First-principles data

MgPo [R-3m, rhombohedral], temperature: 900, bands: hse06, carriers: electrons, doping: 19 by r2SCAN's bands fitted to HSE06's (with spin-orbit coupling) -> electronic band gap used (HSE06 hybrid functional, spin-orbit effects included) 0.27 eV
Na8SrCaFe6(PO4)8 [P-1, triclinic] by r2SCAN+U -> magnetization M 0.0 Bohr magnetons per atom
Ni6CrO8 [Fm-3m, cubic] by r2SCAN+U+rVV10 (remark: the magnetic order is undecided) -> magnetization M 0.1 Bohr magnetons per atom
ScRu2Ge2 [I4/mmm, tetragonal] by DFT (r2SCAN) -> maximum phonon frequency ω_max at the Gamma point (no NAC) 305 cm-1, lowest optical phonon frequency 83 cm-1, frequency ω for in-phase motion of scandium and its periodic copies 104 cm-1
CaLaO(O2)F [Cm, monoclinic] by DFT (r2SCAN) -> mass per unit volume 4.75 g/cm3, signed distance to the hull of all other phases (positive above) 23 meV/atom, atomization energy per atom 5.72 eV per atom
CuFeSe2 [P-42m, tetragonal] by DFT (r2SCAN) (remark: without scattering by spins) -> lattice contribution to the thermal conductivity along a at 300 K (Boltzmann transport, r2SCAN functional) 4.41 W m-1 K-1, b-axis κl at T = 300 K obtained by solving the BTE with the r²SCAN functional 4.41 W m-1 K-1, lattice thermal conductivity along the c axis at 300 K (BTE, r2SCAN) 6.31 W m-1 K-1, r2SCAN-BTE orientationally averaged lattice thermal conductivity at 300 K in the isotopically pure limit 5.09 W m-1 K-1, r2SCAN Boltzmann-transport lattice thermal conductivity κl along the best-conducting direction at 300 K 6.31 W m-1 K-1
CdGeP2 chalcopyrite by TASK -> calculated energy difference ΔEg between the smallest direct and fundamental band gaps in TASK 0.00 eV
AgAsS2 [R-3, rhombohedral], temperature: 300 by r2SCAN+rVV10 -> r2SCAN Boltzmann-transport lattice thermal conductivity κl along the best-conducting direction at 300 K 0.66 W m-1 K-1, r2SCAN-BTE orientationally averaged lattice thermal conductivity at 300 K in the isotopically pure limit 0.64 W m-1 K-1, fractional four-phonon contribution to the inverse lifetime of heat-carrying phonons at 300 K from Boltzmann transport theory at the r2SCAN level 15.9 %, Λ50 at 300 K (phonon BTE, r2SCAN) 22.9 nm, lattice contribution to the thermal conductivity along a at 300 K (Boltzmann transport, r2SCAN functional) 0.66 W m-1 K-1, b-axis κl at T = 300 K obtained by solving the BTE with the r²SCAN functional 0.66 W m-1 K-1
Au2Zn3(10-10) slab [P-3m1, trigonal] by r2SCAN+rVV10 -> γ_surf 1.2 J/m^2
FeSb2 [Pnnm] by DFT (PBEsol) -> V/N 19 Å^3/atom [experiment: volume 20.32 Å³/atom (diffraction)]
Mn2V3F10 [C2/m, monoclinic] by r2SCAN+U -> calculated smallest direct gap 1.97 eV
Gd2CuTiO6 [P21/m] by DFT (r2SCAN) -> V/N 12 Å^3/atom
ZrFe4Zn [F-43m, cubic] by DFT (r2SCAN) -> maximum local magnetic moment 2.49 μB, net magnetization 1.18 T, magnitude of the spin polarisation P at the Fermi energy 65 %, energy gain of the FM state over the most stable alternative spin configuration 67 meV per magnetic atom
tri-alpha-PbO2-type ZnTa2O6 by r2SCANh -> calculated smallest direct gap 4.47 eV, calculated band-gap energy (incl. SOC) 4.34 eV, mass per unit volume 8.58 g/cm3, signed distance to the hull of all other phases (positive above) -19 meV/atom [experiment: band gap 4.36 eV]
NaZn4AuSc2O8 [R-3m, rhombohedral] by DFT (PBEsol) -> G-modulus 48 GPa, Young's modulus 129 GPa
LaSc2RhTe6 [Cmc21, orthorhombic] by hybrid DFT (HSE06) -> V/N 33 Å^3/atom
Bi5V3O15 [P1, triclinic] by r2SCAN+U -> G-modulus 28 GPa, Young's modulus 71 GPa
Cu3TeSe2 [Imm2, orthorhombic] by DFT (PBEsol) -> formation energy per atom -0.1 eV per atom
Fe2Ni(11-20) slab [P-3m1, trigonal] by DFT (r2SCAN) -> E_vac − EF 4.7 eV
Ba3La2Te10 [I4/mmm, tetragonal] by rev-vdW-DF2 -> formation energy per atom -1.3 eV per atom
TiMoN2(10-11) slab [P63/mmc, hexagonal] by DFT (r2SCAN) -> E_vac − EF 2.9 eV
ScAlBr6 [C2] by r2SCAN+rVV10 -> mass per unit volume 4.00 g/cm3, atomization energy per atom 3.69 eV per atom
Mo4C15O4N3Cl8 [Amm2], wavelength: 633, thickness: 10 by DFT (r2SCAN) -> color coordinate a* -7, color coordinate b* 10, chroma C* 12, solar absorptance of a flat surface 56 %, visible light transmission (VLT) at 10 nm film thickness 95 %, hyperbolic window width ΔE 2.47 eV
YPd2Sn [Fm-3m, cubic] by DFT (r2SCAN) -> r2SCAN resistivity of a square wire of width 8 nm at 300 K 125.7 micro-ohm cm
Ti5ON4 [R-3m, rhombohedral], spin-orbit: if heavy by isotropic Eliashberg theory in r2SCAN -> Tc (isotropic Migdal–Eliashberg) 24.0 K
ilmenite-type CuVO3 [R-3, rhombohedral] by r2SCAN+U -> mass per unit volume 5.47 g/cm3, signed distance to the hull of all other phases (positive above) 16 meV/atom
β-AgI [P63mc] by hybrid DFT (HSE06) -> calculated band gap 2.5 eV [experiment: band gap 2.8 eV (wurtzite, 300 K)]
CuO [P42/mmc, tetragonal], temperature: 300 by Boltzmann equation in r2SCAN+U (remark: without scattering by spins) -> κl,avg at T = 300 K from r²SCAN+U 56.9 W m-1 K-1, r2SCAN+U BTE phonon thermal conductivity κph in the direction of poorest heat conduction at 300 K 32.54 W m-1 K-1, ratio of κph along the most conductive direction to that along the least conductive (300 K, Boltzmann equation, r²SCAN+U) 2.12 [experiment: CuO (C2/c): thermal conductivity 17.65 W/(m K) (300 K)]
half-Heusler TiPdSb by DFT (r2SCAN) (remark: the magnetic order is undecided) -> magnetization M 0.0 Bohr magnetons per atom
BaPtPb3 [I4mm, tetragonal], element: Ba by a learned potential, harmonic, on a structure that the potential relaxed and DFT didn't -> MLIP-predicted lowest ω_opt(Γ) (< 0 if imaginary) 39 cm-1, maximum phonon frequency at Γ from a machine-learned interatomic potential (no NAC) 141 cm-1, lowest phonon frequency at cell-doubling wavevectors from a machine-learning potential (negative if imaginary) 22 cm-1, wavenumber of the largest imaginary mode from a machine-learned force field (written as negative, 0 if absent) 0 cm-1, maximum phonon frequency (machine-learning potential) 148 cm-1, ⟨ωph⟩ (ML potential) 81 cm-1
Mg2Rh2B [Immm, orthorhombic] by DFT (r2SCAN) -> V/N 14 Å^3/atom
MnGa2Sn [P21/c] by DFT (r2SCAN) -> maximum local magnetic moment 2.45 μB, net magnetization 0.00 T, magnitude of the spin polarisation P at the Fermi energy 0.00 %, energy gain of the FM state over the most stable alternative spin configuration -163 meV per magnetic atom